G0W0 with the Bethe-Salpeter equation (from r²SCAN) predicts that Na2CaH4 (space group Cmmm) has a computed optical gap by G0W0 and the Bethe-Salpeter equation of 3.22 eV, an energy of the lowest direct exciton by G0W0 and the Bethe-Salpeter equation of 3.30 eV and a computed binding energy of the exciton that the optical gap counts of 0.58 eV.
GGA-PBEsol predicts that CeCu2Si2 (space group I4/mmm) has a log10 of the Kondo temperature in K of 2.9, a share of the time for which Ce's 4f shell is empty, in the Kondo model of 18 % and a mean strength of the 4f shell's mixing over the 3 eV below the Fermi level of 91 meV.
Measurements on TlCl (CsCl structure, Pm-3m) find a smallest direct gap of 3.41 eV (4.2 K, X6+ to X6-). HSE predicts that thallium monochloride (TlCl) (space group P213) has a computed least direct gap of 3.59 eV.
r²SCAN+U gives PdVSiO5 (space group Cmme) a volume of 11.7 Å³/atom.
r²SCAN gives BaRh3Pb2 (space group P6/mmm) a net magnetic moment of 0.00 μB/atom.
r²SCAN gives FeTe2 (space group Pa-3) a net magnetic moment of 0.00 μB/atom.
Experimentally, AgVO3 (orthorhombic) has a density of 5200 kg/m³. r²SCAN+rVV10 predicts that α-silver vanadium trioxide has a density of 5.06 g/cm³, an energy above competing phases of 24 meV/atom and a cohesive energy of 5.19 eV/atom.
HSE predicts that lead bismuth oxyiodide (PbBiO2I) (space group C2/m) has a computed least direct gap of 2.85 eV, a density of 8.37 g/cm³ and an energy above competing phases of -39 meV/atom.
HSE06 with spin-orbit coupling predicts that Bi2Ge2As2Se3 (space group P-3m1) has an excess of the least direct gap over the band gap by HSE06 with spin-orbit coupling of 0.09 eV and a narrowing of HSE06's band gap by spin-orbit coupling of -0.17 eV.
r²SCAN predicts that Sc2CrBe3 (space group P63/mmc) (no spin) has a formation energy of 0.12 eV/atom.
r²SCAN predicts that GdTi2Os4B (space group P2/m) has a density of 14.39 g/cm³, an energy above competing phases of 156 meV/atom, a cohesive energy of 6.96 eV/atom and a states at Fermi level of 0.52 per eV per atom.
GGA-PBEsol gives Pr2PdSb4 (space group P-4m2) a volume of 26.9 Å³/atom.
HSE gives Y2MgSe4 (space group Fd-3m) a computed least direct gap of 2.17 eV.
r²SCAN gives RbLaF4 (space group Pnma) a formation energy of -4.01 eV/atom.
r²SCAN gives Li2MgSn (space group F-43m) a density of 3.36 g/cm³, an energy above competing phases of -3 meV/atom and a cohesive energy of 2.43 eV/atom.
GGA-PBE predicts that Cr3O2(BO3)2 (space group P-1) has a shear modulus of 103 GPa and a Young's modulus of 258 GPa.
HSE gives Sr4N2IBr (space group R-3m) a computed least direct gap of 2.88 eV.
r²SCAN gives NaYF4 (space group I41/amd) a volume of 13.0 Å³/atom.
r²SCAN predicts that LaPt3 (space group Pm-3m) has a density of 16.07 g/cm³, a cohesive energy of 6.13 eV/atom and a states at Fermi level of 0.58 per eV per atom.
GGA-PBE predicts that Cs3Lu2I9 (space group P-3m1) has a computed least direct gap of 3.03 eV.
r²SCAN+rVV10 predicts that Fe2Te (space group Cmcm) has a formation energy of 0.01 eV/atom.
r²SCAN gives KAgPdF6 (space group F-43m) a formation energy of -1.84 eV/atom.
HSE06+D3 gives LaBi3O2Se4 (space group R3m) a computed least direct gap of 1.28 eV, a density of 7.94 g/cm³ and an energy above competing phases of 38 meV/atom.
r²SCAN gives V2MoRe (space group Fm-3m) a density of 11.38 g/cm³, a cohesive energy of 5.95 eV/atom and a states at Fermi level of 0.46 per eV per atom.
RPBE against the same structure gives dipotassium tetrafluorozincate (K2ZnF4) (space group Fd-3m) (compare: structure) an energy in RPBE above the lower structure in its try's report of 35 meV per atom.
r²SCAN gives Y2AgAu4In (space group R-3m) a shear modulus of 17 GPa and a Young's modulus of 48 GPa.
In the lab, Ca2MgWO6 (P21/c) shows a volume of 11.60 Å³/atom (293 K, diffraction). HSE gives calcium magnesium tungstate (Ca2MgWO6) (space group I4/m) a volume of 11.6 Å³/atom.
a learned potential, at 300 K with vibrations, on a structure that the potential relaxed and DFT didn't predicts that Co17VO24 (space group P-3m1) has a volume at 300 K with vibrations by a learned potential of 9.47 Å³ per atom.
r²SCAN+rVV10 predicts that BiSb3O8 (space group C2) has a density of 7.63 g/cm³, an energy above competing phases of -7 meV/atom and a cohesive energy of 4.40 eV/atom.
In the lab, Fe2O3 (hematite, R-3c) shows a density of 5.26 g/cm³ (from specific gravity). r²SCAN+U gives diiron trioxide (Fe2O3) (space group C2) a density of 4.86 g/cm³ and an energy above competing phases of 46 meV/atom.
a learned potential, harmonic, on a structure that the potential relaxed and DFT didn't gives TlVI4 (space group P2/c) a lowest optical phonon at Γ (negative if imaginary) by a learned potential of -16 cm⁻¹, a highest phonon at Γ without the LO shift by a learned potential of 226 cm⁻¹, a lowest phonon among the waves that double the cell (negative if imaginary) by a learned potential of -16 cm⁻¹, a most imaginary phonon (negative, or 0 if there is none) by a learned potential of -16 cm⁻¹ and a top of the phonon spectrum by a learned potential of 241 cm⁻¹.
HSE predicts that LiSrBO3 (space group C2/m) has a formation energy of -2.68 eV/atom.